Computed values

At the GGA-PBE level, SrH2 in Fm-3m shows a volume of 16.8 Å³ per atom. Measurements on SrH2 (Pnma) find a volume of 14.93 Å³/atom (293 K, diffraction).

At the SevenNet-l3i5+D3(BJ) (machine-learned potential) level, monoclinic BiSb5Se2Te7 in Cm shows a bulk modulus of 36 GPa.

At the revPBE level, a thin (110)-oriented layer of PtCdPb (roughly 9 Å in thickness, outermost Cd sites occupied by Li) shows a work function of 3.91 eV.

At the r²SCAN level, a neutral Te monovacancy (site 4 of 4) in hexagonal ordered W0.25Mo0.75Te2 in P-6m2 (36 atoms per supercell) shows a net spin moment of the cell of 2 μB and a largest spin moment on one atom of 0.621 μB.

At the r²SCAN level, the (010) monoclinic ordered Mg0.5Zn0.5O surface in C2/m (7.5 Å thick film) shows a mean distance to the nearest neighbour of 2.033 Å, a distance between the film's outermost nuclei of 5.967 Å and a shortest distance between two atoms of 1.968 Å.

At the GGA-PBEsol level, neutral Cu on the Sc site in trigonal Cu2GaScO4 in P-3m1 (32 atoms per supercell) (remark: doubtful) shows a calculated widest gap near the Fermi level of 0.529 eV.

According to GGA-PBEsol, the (010) orthorhombic cadmium stannate surface (10.0 Å thick film) has an electron affinity of 5.28 eV.

At the GGA-PBEsol level, hexagonal ordered W0.5Mo0.5N in P63/mmc shows a density of states within about 0.4 eV of the Fermi level of 0.383 states/eV per atom.